Calculated properties

| crystal | symmetry | case | method | remark | result | experiment |
|---|---|---|---|---|---|---|
| vanadium gallium carbide V3GaC2 | No. 194 | - | PET-OMAD-S (machine-learned potential) | - | C44 144.7 GPa; Poisson's ratio from the Hill-averaged bulk and shear moduli 0.240; longitudinal wave velocity of the polycrystalline aggregate 7.426 km s⁻¹; transverse sound velocity vt of the polycrystalline aggregate 4.345 km s⁻¹; θD^el 652.0 K | - |
| Cs3KPt2H4 | P-4m2 | - | DFT-r2SCAN | - | hole eff. mass (directional harmonic avg.) 4.699 mₑ | - |
| yttrium ruthenium antimonide YRu2Sb2 | No. 139 | - | revTPSS | - | volume 21 Å^3/atom | - |
| MoRh3Al2 | P4/mmm | - | RPA@r²SCAN | - | heat of formation -0.8 eV/atom | - |
| rocksaline MgMoN2 | - | under 12 GPa | DFT-PBEsol | - | volume 9 Å^3/atom | MgMoN2 (P63/mmc) at ambient pressure: volume 9.68 Å³/atom (298 K, diffraction) |
| MgSe3TeZn3 | No. 38 | -3% equibiaxial strain in (001) | DFT (LDA) | - | volume 24 Å^3/atom | - |
| AlAsO4 | No. 65 | - | DFT-r2SCAN | without LO-TO splitting | maximum zone-center phonon frequency (no LO-TO splitting) 863 1/cm | - |
| hafnium zirconium tantalum nitride HfZr2TaN4 | No. 156 | - | PET-OMat-S (machine-learned potential) | without LO-TO splitting | maximum zone-center phonon frequency (no LO-TO splitting) 647 1/cm | - |
| Tl2BaSn2Te4 | C2/m | +1.5% uniaxial strain along [010] | DFT-r2SCAN | - | wavenumber of the lowest-lying optical phonon at the Brillouin zone centre (negative if imaginary) 17.13 1/cm | - |
| intermetallic TaMoAu2 | No. 65 | - | DFT-PBEsol | without LO-TO splitting | maximum zone-center phonon frequency (no LO-TO splitting) 193 1/cm | - |
| AsBr4Fr2I | No. 107 | - | DFT-HSE06 | - | wavenumber of the lowest-lying optical phonon at the Brillouin zone centre (negative if imaginary) 26.59 1/cm | - |
| cadmium mercury sulfide CdHg2S3 | No. 36 | - | DFT-PBEsol | - | K0 60 GPa | - |
| intermetallic Y2ZrCu3 | No. 164 | - | PET-OMat-S (machine-learned potential) | - | heat of formation -0.2 eV/atom | - |
| potassium silver yttrium chloride KAg2YCl6 | No. 148 | - | PET-MAD-S 1.6 (machine-learned potential) | - | isotropic shear modulus μ (Hill approximation) 6.54 GPa; E_VRH 17.36 GPa; C11 33.05 GPa; C12 17.18 GPa; C13 10.09 GPa; C33 19.28 GPa | - |
| AsB3PSb | No. 156 | uniaxially strained by -0.8% along [0001] | DFT-r2SCAN | - | lattice parameter a 3.445 Å; c 8.391 Å; mass density 5.008 g/cm3; ⟨dNN⟩ 2.041 Å; min. Sb–1NN distance 2.167 Å; maximum distance from Sb to its first-shell neighbors 2.267 Å | - |
| Ag2F5OP | No. 44 | - | DFT-r2SCAN | - | volume 16 Å^3/atom | - |